Computed values

In experiments on undoped Si3N4 (P31c), the optical gap is 5.6 eV (powder, diffuse reflectance edge). When a Ge_N center (site 2 of 4) in α-trisilicon tetranitride (substituted fraction x = 1/16) is calculated with PBE+D3(BJ) (remark: doubtful), the calculated largest energy gap near the Fermi level is 1.435 eV.
When a (001)-oriented film of hafnium zirconium silicide HfZrSi2 (roughly 12 angstroms thick, using the ordered phase's crystallographic axes, outermost zirconium atoms replaced by titanium) is calculated with DFT-PBEsol, the vacuum work function is 3.5 eV.
When a neutral Sc vacancy in ScIn3N4 (Pm-3m) (32-atom cell) is calculated with DFT-PBEsol, the total magnetic moment per cell is 1.076 μ_B and the highest spin moment of any atom is 0.090 μ_B.
When SrCdSbF(100) (P4/nmm) (8.9 Å slab) is calculated with PBE+D3(BJ), the E_vac − E_VBM is 3.0 eV.
We ran HSE06+D3(BJ) on SnGeSi (Cm) and found that its calculated energy gap is 0.7 eV.
We ran DFT-PBEsol on a Nb_Ti center in cubic perovskite strontium titanium trioxide (substituted fraction x = 1/8) (remark: doubtful) and found that its total magnetic moment per cell is 0.107 μ_B and its highest spin moment of any atom is 0.025 μ_B.
We ran DFT (r2SCAN) on a V_N^0 center in Ta6CN2 (P-31m) (27-atom supercell) and found that its mean density of states in a window of roughly ±0.4 eV centred on E_F is 0.428 states/eV per atom.
We ran DFT-PBEsol on InGaSb2 (Cm) (remark: without LO-TO splitting) and found that its highest-frequency Γ mode without LO–TO splitting is 146 cm-1.
Experiment gives FeBr2 (P-3m1) an ordered moment of 4.4 μB (CdI2 type, for Fe, extrapolated to 0 K). We ran vdW-DF on CdI2-type iron dibromide and found that its mean density of states in a window of roughly ±0.4 eV centred on E_F is 0.822 states/eV per atom, its spin polarization P close to the Fermi level is -99.45 % and its highest spin moment of any atom is 3.480 μ_B.
When a nanosheet of ZrPtS2Se2 (Pm) (2 layers thick) is calculated with HSE06@PBE (remark: doubtful), the E_vac − E_VBM is 6.3 eV.
We ran DFT (r2SCAN) on a Ge_Si^0 center (next to 3 Ge, 6 Si and 5 Ti) in Ti2GeSi3 (C222) (24-atom supercell) and found that its mean density of states in a window of roughly ±0.4 eV centred on E_F is 0.326 states/eV per atom.
We ran DFT-PBE on the (010) surface of Be3ZnSTeSe2 (Cm) (7.6 Å film) and found that its E_surf is 0.5 J m⁻².